First-principles data

At the MS2 level, Heusler TaRu2Al [Fm-3m] (under 10 GPa) shows a density of electronic states g(E) within roughly 0.2 eV on either side of the Fermi level of 0.034 states/eV per atom. At the SevenNet-l3i5+D3(BJ) (machine-learned potential) level, the sodium magnesium tantalum oxide NaMg2Ta3O10 [P4/mmm] shows a volume per atom of 14.0 Å³/atom. According to LAK, ditin trioxide [P2_1/c] has an electron effective mass of 0.87 m_0. According to MACE-MPA-0 (machine-learned potential), WMoO6 [P4mm] (+0.8% uniaxial strain along [100]) (remark: without LO-TO splitting) has an ω_max(Γ) of 957 1/cm. According to SevenNet-0 (machine-learned potential), Mg3ZnSe4 [Cmmm] has a lowest zone-center optical phonon frequency (negative if imaginary) of 57.70 1/cm. According to DFT-PBEsol, Ag5CuSn2 [Pmm2] has a density of electronic states g(E) within roughly 0.2 eV on either side of the Fermi level of 0.292 states/eV per atom. At the DFT-PBEsol level, L12 Pt3Sn [Pm-3m] (remark: without LO-TO splitting) shows an ω_max(Γ) of 176 1/cm. According to HSEsol, a sheet of BiSbSeTe2 has a calculated E_gap of 1.07 eV. According to PET-MAD-S 1.6+D3(BJ) (machine-learned potential), CaZnSSe [P3m1] has a volume per atom of 26.2 Å³/atom. At the HSE03 level, GeZrO4 [P-4m2] shows a calculated E_gap of 2.08 eV. At the DFT (LDA) level, NaLiNb2O6 [R3] (+1.5% uniaxial strain along [0001]) shows a calculated Eg (direct) of 3.153 eV. At the DFT-r2SCAN level, In4BAsSb4 [R-3m] shows a mass density of 6.952 g/cm^3, a mean nearest-neighbour distance of 2.822 Å, a lattice parameter a of 4.021 Å, a lattice parameter c of 52.80 Å and an average of the 6 shortest interatomic distances from the B site of 2.637 Å. According to DFT-PBEsol, GaAlNP [P3m1] ([0001] axis strained by +3%, remaining dimensions unchanged) has a calculated E_gap of 0.00 eV. At the r2SCAN+D3(BJ) level, CuF2 [Pbca] (+1% uniaxial strain along [100]) shows a volume per atom of 10.8 Å³/atom. Experiment gives unstrained CuF2 (P21/c) a volume of 11.45 Å³/atom (diffraction). According to DFT (LDA), a free-standing 2D crystal of ordered Sn0.5Ge0.5S (uniaxially strained in-plane by +0.75%, normal to a shortest lattice vector) has a calculated Eg (direct) of 1.437 eV. According to PBE+D3, ordered Ga0.5Al0.5N [P3m1] (-2% (0001) biaxial strain) has a total energy per atom referenced to zero strain of 12.80 meV atom⁻¹ and a half-trace of the in-plane stress tensor (compression negative) of -9.467 GPa. At the DFT-PBEsol level, SmLaRh2Pt2 intermetallic [Imm2] shows a volume per atom of 18.4 Å³/atom. At the DFT-PBEsol level, Zn7S6Se [Imm2] (-1% (001) biaxial strain) shows a hole eff. mass (directional harmonic avg.) of 0.395 m_0, a total energy per atom referenced to zero strain of 1.245 meV atom⁻¹ and a half-trace of the in-plane stress tensor (compression negative) of -0.939 GPa. At the DFT-PBE level, MgGeSSe [R3m] shows a G_Hill of 29.81 GPa, an aggregate Young's modulus Y (VRH) of 76.00 GPa, an elastic stiffness coefficient c11 of 105.8 GPa, an elastic stiffness coefficient c12 of 37.85 GPa and an elastic stiffness coefficient c13 of 33.30 GPa. According to DFT-PBEsol, TiCO4 [Cmmm] (remark: without LO-TO splitting) has an ω_max(Γ) of 875 1/cm. At the PET-OMAD-S (machine-learned potential) level, AuCu9Ga2 intermetallic [P3m1] (+0.8% (0001) biaxial strain) shows a volume per atom of 12.7 Å³/atom. At the PET-OMat-S+D3(BJ) (machine-learned potential) level, the vanadium niobium oxide VNbO5 [Pm] (+1.6% (001) biaxial strain) shows a volume per atom of 12.9 Å³/atom. According to DFT-PBE, a free-standing 2D crystal of ordered Zr0.5Ti0.5S3 (under an in-plane biaxial strain of +1.5%) (remark: doubtful) has an EA of 5.07 eV. According to DFT-PBE, the iron manganese silicide Fe3Mn2Si3 [Ibam] has a lattice parameter a of 8.905 Å, a b of 8.989 Å and a lattice parameter c of 4.630 Å.